DFT results

When WO3 (P21/c) is measured, the smallest direct gap is 3.5 eV (direct optical gap, photoelectrochemical).
Task: estimate the GW (G0W0@PBE) result for WO3 (P4/nmm, tetragonal).
Answer: calculated smallest direct gap 1.589 eV

Experimentally, NbPt2 (Immm) has a volume of 15.60 Å³/atom (diffraction).
Q: What does SevenNet-0 (machine-learned potential) give for NbPt2 (Cmcm)?
A: The volume is 16.5 Å³ per atom.

Task: estimate the HSE06 hybrid DFT result for Li2CdGeSe2Te2 (C2, monoclinic).
Answer: formation energy -0.74 eV per atom

Task: estimate the PBEsol+DMFT result for ZrMoSi4C6 (Pmm2, orthorhombic).
Answer: largest lasting moment of a d shell in the paramagnet 0.112 μB, largest instantaneous moment of a d shell 1.720 μB and mass enhancement of the quasiparticles 1.073

Task: estimate the MACE-MPA-0 (machine-learned potential) result for Li2GaScO4 (P2/m, monoclinic).
Answer: bulk modulus 117 GPa

Task: estimate the PET-OMat-S+D3(BJ) (machine-learned potential) result for SrHgAsI (R-3m, rhombohedral).
Answer: volume 32.3 Å³ per atom

Task: estimate the HSE06 hybrid DFT result for ordered MgSi0.5Sn0.5 (I4/mmm, tetragonal).
Answer: volume 20.4 Å³ per atom

Task: estimate the DFT (PBEsol) result for Hf3PbO8 (P-43m, cubic) (remark: without LO-TO splitting).
Answer: highest zone-center phonon 663 cm⁻¹